First-principles data

We ran SevenNet-l3i5 (machine-learned potential) on BaO6PbSn2 (P4/mmm) (+0.5% uniaxial strain along [100]) and found that its cell volume per atom is 14.4 A^3/atom.

When AgHg (Pm-3m) is calculated with PET-OMat-S (machine-learned potential), the cell volume per atom is 20.5 A^3/atom.

We ran rigid-ion Morse (force field) on MgNi2O3 (P-3m1) and found that its cell volume per atom is 9.3 A^3/atom.

When C40 Si2Ti (P6222) is calculated with GGA-PBEsol, the cell volume per atom is 13.8 A^3/atom. As measured, Si2Ti (Fddd) has a volume of 14.14 Å³/atom (diffraction).

When GeSn (R-3m) is calculated with GGA-PBE, the cell volume per atom is 30.5 A^3/atom.

We ran MACE-MPA-0+D3(BJ) (machine-learned potential) on GeHfO12Si4 (C2) and found that its cell volume per atom is 14.0 A^3/atom.

When D023 Al3Zr (at 7.5 GPa) is calculated with EAM (force field), the cell volume per atom is 17.0 A^3/atom. When Al3Zr (I4/mmm) at ambient pressure is measured, the volume is 17.34 Å³/atom (diffraction).

We ran GGA-PBEsol on Cd2PbS3 (Cc) (P1 order) and found that its cell volume per atom is 26.9 A^3/atom.

When CdMg6O8Zn (P4/mmm) is calculated with GGA-PBE, the cell volume per atom is 10.3 A^3/atom.

When As2Ga3InSb2 (P3m1) (+2.4% biaxial strain in the (0001) plane) is calculated with PW91, the cell volume per atom is 29.5 A^3/atom.

We ran SevenNet-l3i5 (machine-learned potential) on BaBiS2Br (I4mm) (remark: doubtful: it relaxed to a cell whose proportions differ from the given one's by over 8%) and found that its cell volume per atom is 38.8 A^3/atom.

When rhombohedral GeTe is calculated with r²SCAN, the cell volume per atom is 27.9 A^3/atom. When GeTe (Fm-3m) is measured, the volume is 27.16 Å³/atom (diffraction).